First-principles data

With DFT (LDA), we obtain for Cd8S5Se3 in Pm a V/N of 25.2 Å³ per atom.

With PET-OMAD-S (machine-learned potential), we obtain for Ge3Si7 in Imm2 (-1.5% biaxial strain in the (001) plane) a V/N of 20.4 Å³ per atom.

With PBE+U, we obtain for Sr3SbFeO6 in R-3c a V/N of 15.2 Å³ per atom.

With optB88-vdW, we obtain for TaNBr in R3m (at 1 GPa) a V/N of 16.2 Å³ per atom.

Calculations on defect chalcopyrite CdGa2S4 in I-4 with DFT-PBE yield a V/N of 23.7 Å³ per atom. When CdGa2S4 (I-4) is measured, the volume is 22.37 Å³/atom (diffraction).

With rev-vdW-DF2, we obtain for PbCdTe2 in Cm a V/N of 32.2 Å³ per atom.

With rev-vdW-DF2, we obtain for WRe2SnTe8 in Pm (pressurized to 4 GPa) a V/N of 24.4 Å³ per atom.

Calculations on SnGe3C4 in C2/m with PET-OMAD-S (machine-learned potential) yield a V/N of 13.2 Å³ per atom.

With DFT (LDA), we obtain for MnNbO4 in Cmmm (remark: not the ground state; doubtful) a V/N of 10.1 Å³ per atom.

Calculations on TaGa3 in I4/mmm (+1% biaxial strain in the (001) plane) with DFT (LDA) yield a V/N of 15.2 Å³ per atom. When unstrained TaGa3 (I4/mmm) is measured, the volume is 16.05 Å³/atom (diffraction).

Calculations on Al2PSb in R3m (at 8 GPa) with DFT-PBEsol yield a V/N of 22.3 Å³ per atom.

Calculations on Ca2Cr2O5 in Pbam (-1% biaxial strain in the (001) plane) with DFT-r2SCAN (remark: not the ground state) yield a V/N of 11.5 Å³ per atom.

Calculations on strontium gallium tantalate in I4/m (+1% (001) biaxial strain) with DFT-PBE yield a V/N of 12.8 Å³ per atom. In experiments on unstrained Sr2GaTaO6 (I4/m), the volume is 12.27 Å³/atom (298 K, diffraction).

With DFT-PBE, we obtain for HfSnS4 in Cmmm a V/N of 23.4 Å³ per atom.

Calculations on titanium orthosilicate in P-6m2 with DFT (LDA) yield a V/N of 20.2 Å³ per atom.

Calculations on CaPbSn2O6 in Amm2 (pressurized to 8 GPa) with MACE-MPA-0 (machine-learned potential) yield a V/N of 12.9 Å³ per atom.

Calculations on VWN2 in Pmm2 (+0.8% (001) biaxial strain) with SevenNet-l3i5 (machine-learned potential) yield a V/N of 9.8 Å³ per atom.

Calculations on Pb3Ge5 in Cm with PET-MAD-S 1.6 (machine-learned potential) yield a V/N of 29.8 Å³ per atom.

With DFT-PBEsol, we obtain for MoGeSi in Cmcm a V/N of 14.1 Å³ per atom.

Calculations on GaAl4As5 in R3m (+1% (11-20) biaxial strain) with DFT-PBEsol yield a V/N of 23.2 Å³ per atom.

With DFT-PBE, we obtain for Mn2SeTe in P-6m2 a V/N of 21.1 Å³ per atom.

Calculations on Ga3AlO6 in R3 (+4.5% (0001) biaxial strain) with GFN1-xTB (tight binding) yield a V/N of 10.9 Å³ per atom.

With DFT-r2SCAN, we obtain for NbTaN2 in P-6m2 (P-6m2 order with 25% unlike pairs) a V/N of 10.8 Å³ per atom.

Calculations on trigermanium tetranitride in I-43d (pressurized to 15 GPa) with rSCAN yield a V/N of 10.5 Å³ per atom.